Simulation summary

r²SCAN predicts that LiPd2 (Fd-3m) has an electronic density of states near the Fermi level (within about 0.4 eV) of 0.425 states/eV per atom.
r²SCAN predicts that Al substituting for Si (next to 2 C) in SnSi3CGe3 (Pmm2) (16.7% Al) has a unit-cell parameter a of 3.737 Å, a b of 7.586 Å, a cell parameter along the c axis of 5.502 Å, an average of the 2 shortest interatomic distances from the doping site of 2.169 Å and a relative change in mean atomic volume of 0.587 %.
HSE gives the orthorhombic BaPtAl2 (001) surface (Cmcm) (14.6 Å thick film) an electronic density of states near the Fermi level (within about 0.2 eV) of 0.455 states/eV per atom.
GGA-PBEsol predicts that Au substituting for Pt (next to 1 Al, 7 Pt and 4 Zn) in Pt5Zn2Al (Pbam) (1 in 20) has a substitutional energy of 0.30 eV.
PET-OMat-S (machine-learned potential) predicts that a neutral Ga vacancy (V_{Ga}) (next to 1 N) in monoclinic Ga5AlN3P3 (Cm) (36-atom supercell, elemental reference states) has an E_form of 3.08 eV.
MACE-MPA-0 (machine-learned potential) predicts that the (010) surface of La2Fe2Al2C (C2/m) (4.2 Å film) has a surface energy γ of 1.11 J/m².
HISS gives a Ge-for-Nb substitution (Ge_{Nb}) in tetragonal NbAsO5 (P4/n) (1-in-8 replacement) (remark: doubtful: the run may have ended in a false, metastable or unconverged electronic or spin state) a theoretical largest Eg near the Fermi energy of 3.721 eV and a theoretical HOMO-LUMO gap of 0.000 eV.
As measured, Ni3Sn (P63/mmc) has a band gap of 0 eV (a metal, no gap). v2-sregTM gives tetragonal Ni3Sn (I4/mmm) a theoretical band gap of 0.00 eV.
AM05 gives the (101) surface of VWSn (I4/mmm) (9.4 Å film) an electronic density of states near the Fermi level (within about 0.2 eV) of 0.983 states/eV per atom.
GGA-PBEsol gives trigonal CV2 (P-3m1) an electronic density of states near the Fermi level (within about 0.4 eV) of 0.633 states/eV per atom.
PET-OMat-S (machine-learned potential) predicts that a neutral In vacancy (V_{In}) (site 1 of 3) in triclinic In5GaSb6 (P1) (36-atom supercell, elemental reference states) has an E_form of 2.02 eV.
SevenNet-l3i5 (machine-learned potential) gives orthorhombic La2GeS5 (Pbam) a G_VRH of 32.66 GPa, an aggregate Young's modulus Y (VRH) of 85.77 GPa, a Poisson's ratio (Hill) of 0.313, a speed of sound (longitudinal, polycrystalline) of 4.979 km/s, a polycrystalline shear wave velocity of 2.597 km/s and a Debye temperature from elastic constants of 309.2 K.
r²SCAN gives an Al-for-Si substitution (Al_{Si}) in monoclinic Mg4TiSiO8 (C2/m) (1-in-4 replacement) a total magnetic moment per cell of 1 μ_B and a highest spin moment of any atom of 0.089 μ_B.
optB88-vdW gives a neutral Zr vacancy (V_{Zr}) in tetragonal Li2CaZrAs4 (P4mm) (32-atom supercell, elemental reference states) (remark: doubtful: it includes the strain energy of another functional's geometry) an E_form of 4.71 eV.
r²SCAN gives a Bi-for-Te substitution (Bi_{Te}) in tetragonal CsAgCdTe2 (I-4m2) (with 10% bismuth) a total magnetic moment per cell of 0.998 μ_B and a highest spin moment of any atom of 0.254 μ_B.
WC predicts that the cubic Sc2ZnGa (110) surface (Fm-3m) (11.7 Å thick film) has a work function of 3.41 eV.
r²SCAN predicts that monoclinic Y2Sc3AlN6 (C2) has a unit-cell parameter a of 5.632 Å, a b of 9.746 Å and a cell parameter along the c axis of 5.605 Å.
r²SCAN predicts that a neutral Ca vacancy (V_{Ca}) in tetragonal Ca2NiZn7 (P-4m2) (30 atoms/cell) has an average nearest-neighbor outward relaxation at the defect site of -0.012 Å and a largest host-atom relaxation distance of 0.272 Å.
GGA-PBEsol gives orthorhombic Zr2Ru3NiSi3 (Amm2) a formation energy of -0.74 eV per atom.
GGA-PBEsol gives Ba2Ag2NiO2Se2 (I4/mmm) an electronic density of states near the Fermi level (within about 0.4 eV) of 0.539 states/eV per atom, a spin polarization near the Fermi level of -45.12 % and a highest spin moment of any atom of 0.883 μ_B.
HSE gives rhombohedral Cd4ZnSeTe4 (R3m) a theoretical minimum direct band gap of 1.275 eV.
PET-OMAD-S (machine-learned potential) gives an Ag-for-In substitution (Ag_{In}) in hexagonal Y3Rh3In2 (P63/mcm) (1-in-8 replacement) a substitutional energy of 0.73 eV.
GGA-PBEsol gives orthorhombic ordered Mo0.125W0.875N (Imm2) a cell volume per atom of 10.0 Å³/atom.
HSE gives a neutral In vacancy (V_{In}) in hexagonal Hf5In3 (P63/mcm) (32-atom host supercell, In-rich regime) (remark: doubtful: it includes the strain energy of another functional's geometry) an E_form of 3.15 eV.